{"compound": "orthorhombic AgPdNb4", "space_group": "Cmmm", "method": "HSE06 hybrid DFT", "volume per atom [Å^3/atom]": 17}
{"compound": "monoclinic Al4N3P", "space_group": "Pm", "method": "TPSS", "volume per atom [Å^3/atom]": 13}
{"compound": "tetragonal Co3Ni2Ag", "space_group": "P4/mmm", "method": "MACE-MPA-0 (machine-learned potential)", "volume per atom [Å^3/atom]": 12}
{"compound": "tetragonal Pt5CdAs", "space_group": "P4/mmm", "method": "r²SCAN+D3(BJ)-ATM", "volume per atom [Å^3/atom]": 16}
{"compound": "cubic InNi2", "space_group": "Fd-3m", "method": "optB88-vdW", "volume per atom [Å^3/atom]": 14, "experimental value": "InNi2 (P63/mmc): volume = 12.97 Å³/atom (diffraction)"}
{"compound": "La4Se3OAt4", "space_group": "Cm", "method": "r²SCAN+D3(BJ)", "volume per atom [Å^3/atom]": 37}
{"compound": "tetragonal Al2Rh3Fe", "space_group": "P4/mmm", "system": "uniaxial strain ∥ [100]: +1.5%", "method": "HISS", "volume per atom [Å^3/atom]": 13}
{"compound": "orthorhombic In3NiSr", "space_group": "Fmm2", "method": "DFT (PBEsol)", "volume per atom [Å^3/atom]": 24}
{"compound": "rhombohedral DyNaS2", "space_group": "R-3m", "system": "+1% (11-20) biaxial strain", "method": "MACE-MPA-0 (machine-learned potential)", "volume per atom [Å^3/atom]": 24}
{"compound": "monoclinic MoNbGe4", "space_group": "C2/m", "method": "PET-OMat-S (machine-learned potential)", "volume per atom [Å^3/atom]": 16}
{"compound": "rhombohedral FeV3Ta2", "space_group": "R-3m", "method": "HSE12s", "volume per atom [Å^3/atom]": 14}
{"compound": "orthorhombic AlScMgS4", "space_group": "Imma", "method": "PET-OMAD-S (machine-learned potential)", "volume per atom [Å^3/atom]": 20}
{"compound": "cubic GaMg7", "space_group": "Fm-3m", "method": "PBEsol+D3", "volume per atom [Å^3/atom]": 21}
{"compound": "rhombohedral Pt3Mg3Ge", "space_group": "R-3m", "method": "r2SCAN meta-GGA", "volume per atom [Å^3/atom]": 17}
{"compound": "C49 HfSi2", "system": "+1.5% (010) biaxial strain", "method": "PET-OMat-S (machine-learned potential)", "volume per atom [Å^3/atom]": 17, "experimental value": "unstrained HfSi2 (Cmcm): volume = 16.23 Å³/atom (diffraction)"}
{"compound": "Heusler Ni2SnMg", "method": "SCAN", "volume per atom [Å^3/atom]": 14, "experimental value": "volume = 14.17 Å³/atom (diffraction)"}
{"compound": "orthorhombic ordered Ge0.75Sn0.25O2", "space_group": "Pmmm", "method": "PET-OMAD-S (machine-learned potential)", "volume per atom [Å^3/atom]": 10}
{"compound": "cubic SnIn7Ni4", "space_group": "P-43m", "method": "MACE-MPA-0 (machine-learned potential)", "volume per atom [Å^3/atom]": 20}
{"compound": "hexagonal Ga3Ir2Ti3", "space_group": "P-62m", "method": "DFT (PBEsol)", "volume per atom [Å^3/atom]": 15}
{"compound": "WC-type TaAs", "method": "vdW-DF3-opt2", "volume per atom [Å^3/atom]": 17}
{"compound": "monoclinic InTlNa2I4", "space_group": "P2/m", "method": "MACE-MPA-0 (machine-learned potential)", "volume per atom [Å^3/atom]": 40}
{"compound": "tetragonal In4Ag2Sc", "space_group": "P4/mmm", "method": "optB88-vdW", "volume per atom [Å^3/atom]": 23}
{"compound": "hexagonal GaInNiZr6", "space_group": "P-6", "method": "OFR2", "volume per atom [Å^3/atom]": 20}
{"compound": "fluorite-type PtAl2", "space_group": "Fm-3m", "method": "PET-OMAD-S (machine-learned potential)", "volume per atom [Å^3/atom]": 17, "experimental value": "volume = 17.20 Å³/atom (diffraction)"}